First-principles data

BaSr₃Ni₄Si₄ (space group #107)
functional: GGA-PBEsol
mean atomic volume: 23.2 Å³ per atom

HgCd₃S₃Se (space group #160), on the lattice of HgZn3S3Se
functional: HSE
calculated VBM–CBM gap: 1.49 eV

Ta₂CN (space group #156), -1% biaxial strain in the (0001) plane
functional: optPBE-vdW
near-Fermi-level density of states (DOS, window half-width ≈ 0.2 eV): 0.607 states/eV per atom
mean carrier speed at the Fermi energy: 3.420 10⁵ m/s
strain energy: 2.351 meV per atom
⟨σ_∥⟩ (tension positive): -2.654 GPa

WRuIr₂ (space group #123)
functional: r²SCAN
near-Fermi-level density of states (DOS, window half-width ≈ 0.2 eV): 0.440 states/eV per atom
mean carrier speed at the Fermi energy: 5.849 10⁵ m/s
ħω_p (directional average): 5.768 eV
ω_p (basal plane): 5.608 eV
intraband plasma energy for polarisation parallel to the c axis: 6.076 eV
orientationally averaged ρλ figure of merit: 11.01 10⁻¹⁶ Ω m²

MgTa₂Sn (space group #123), on the lattice of MgZr2Sn
functional: GGA-PBEsol
near-Fermi-level density of states (DOS, window half-width ≈ 0.2 eV): 0.504 states/eV per atom
mean carrier speed at the Fermi energy: 4.218 10⁵ m/s
ħω_p (directional average): 4.098 eV
ω_p (basal plane): 3.709 eV
intraband plasma energy for polarisation parallel to the c axis: 4.782 eV
orientationally averaged ρλ figure of merit: 17.47 10⁻¹⁶ Ω m²

LuSe₂ (space group #12)
functional: B3LYP
calculated direct band gap: 2.827 eV

Be4SeTe3 (space group P-4m2), at 2 GPa
functional: r²SCAN
remark: without LO-TO splitting
highest phonon wavenumber at q = 0 (without LO–TO splitting): 568 cm⁻¹

δ-HfN, +1.6% uniaxial strain along [111]
functional: GGA-PBEsol
resistivity–mean free path product in the basal plane: 6.687 10⁻¹⁶ Ω m²
ρλ figure of merit for c-axis transport: 6.533 10⁻¹⁶ Ω m²
strain energy: 2.663 meV per atom
uniaxial normal stress (compression negative): 4.763 GPa

Rb₂ZnGeTe₄ (space group #121)
functional: PET-OMAD-S (machine-learned potential)
remark: without LO-TO splitting
highest phonon wavenumber at q = 0 (without LO–TO splitting): 227 cm⁻¹

In₃GaP₂As₂ (space group #156)
functional: HSE
calculated direct band gap: 0.738 eV

MgZn2AsClI2 (space group Pm)
functional: HSE
calculated direct band gap: 2.574 eV

Ag2Al2STeSe2 (space group C2)
functional: GGA-PBEsol
remark: without LO-TO splitting
highest phonon wavenumber at q = 0 (without LO–TO splitting): 405 cm⁻¹

SrZn₂Cl₄F₂ (space group #12)
functional: r²SCAN
calculated density: 3.420 g/cm³
average nearest-neighbor distance: 2.318 angstrom
a: 11.50 angstrom
unit-cell edge length b: 4.076 angstrom
c: 8.871 angstrom
conventional unit cell angle β: 111.6 deg

Sr₂Cu₂PAs (space group #187)
functional: r²SCAN
mean atomic volume: 21.5 Å³ per atom

FeGeN2 (space group P63/mmc)
functional: PBEsol+DMFT
calculated VBM–CBM gap: 0.00 eV

Ba3S2Se (space group P-3m1)
functional: revTPSS
mean atomic volume: 34.1 Å³ per atom

TaS₂ (space group #166), +2.25% shear strain between [11-20] and [1-100]
functional: rVV10
remark: without LO-TO splitting
highest phonon wavenumber at q = 0 (without LO–TO splitting): 361 cm⁻¹
experimental value: unstrained TaS2 (2H, P63/mmc): highest zone-centre phonon 404 cm⁻¹ (single crystal, 300 K, Raman spectroscopy)

CaCrO₄ (space group #141), at 5 GPa
functional: PET-OMAD-S (machine-learned potential)
mean atomic volume: 12.7 Å³ per atom
experimental value: CaCrO4 (I41/amd) at ambient pressure: volume 13.89 Å³/atom (diffraction)

GeSe₂ (space group #186), -1.5% biaxial strain in the (0001) plane
functional: HISS
remark: doubtful
calculated direct band gap: 0.876 eV
experimental value: unstrained GeSe2 (P21/c): band gap 2.5 eV (crystalline)

In₅P₂As₃ (space group #44)
functional: PET-OMat-S+D3(BJ) (machine-learned potential)
compression modulus: 57 GPa

AuInS₂ (space group #31)
functional: rev-vdW-DF2
formation energy: -0.32 eV atom⁻¹

Mg3N2 (space group R-3c), +0.5% uniaxial strain along [0001]
functional: r²SCAN
average Poisson strain: -0.089 %

RbGeP (space group #160)
functional: GGA-PBEsol
formation energy: -0.27 eV atom⁻¹

Ba₂CuAuO₄ (space group #123), -3% biaxial strain in the (100) plane, other dimensions held
functional: r²SCAN
total magnetic moment per atom: 0.05 μB/atom

LiLuPdSn (space group #216)
functional: MACE-MPA-0 (machine-learned potential)
polycrystalline longitudinal sound velocity: 4.093 km/s
isotropic aggregate V_S: 2.199 km/s
Debye temperature (elastic): 277.3 K

Ge2SnTe3S (space group Cm)
functional: GGA-PBEsol
calculated density: 5.841 g/cm³
average nearest-neighbor distance: 2.699 angstrom
a: 15.27 angstrom
unit-cell edge length b: 3.942 angstrom
c: 7.021 angstrom
conventional unit cell angle β: 114.0 deg

Li₂AlBS₄ (space group #82)
functional: MACE-MPA-0+D3(BJ) (machine-learned potential)
compression modulus: 65 GPa

perovskite KZnF₃ (space group #221), +1.5% biaxial strain in the (001) plane
functional: HSE
calculated VBM–CBM gap: 6.13 eV

LiLuOS (space group #129)
functional: GGA-PBEsol
isotropic shear modulus μ (Hill approximation): 36.30 GPa
Young's modulus E in the Hill approximation: 94.40 GPa
single-crystal elastic constant C11: 182.0 GPa
single-crystal elastic constant C12: 42.41 GPa
single-crystal elastic constant C13: 38.09 GPa

NbVFe (space group Imma), +1.2% biaxial strain in the (010) plane
functional: r²SCAN
mean atomic volume: 13.9 Å³ per atom

Cu₂HgSiSe₄ (space group #121)
functional: PBEsol+D3
mean atomic volume: 22.1 Å³ per atom

AlTaO4 (space group C2/m)
functional: r²SCAN
lowest q = 0 optical phonon frequency ν_opt (minus sign if imaginary): 96.97 cm⁻¹
average electronic part of the relative permittivity: 3.647
orientationally averaged refractive index in the long-wavelength limit: 1.910